DFT results

| Crystal | Symmetry | Case | experiment | Theory | Result |
|---|---|---|---|---|---|
| ordered In0.75Al0.25N | #8 | -0.75% biaxial strain in the (001) plane | - | RPBE | mean electron mass 0.07 m_e |
| bcc K | - | - | volume 75.62 Å³/atom (diffraction) | PET-OMAD-S (machine-learned potential) | volume 70.5 Å³/atom |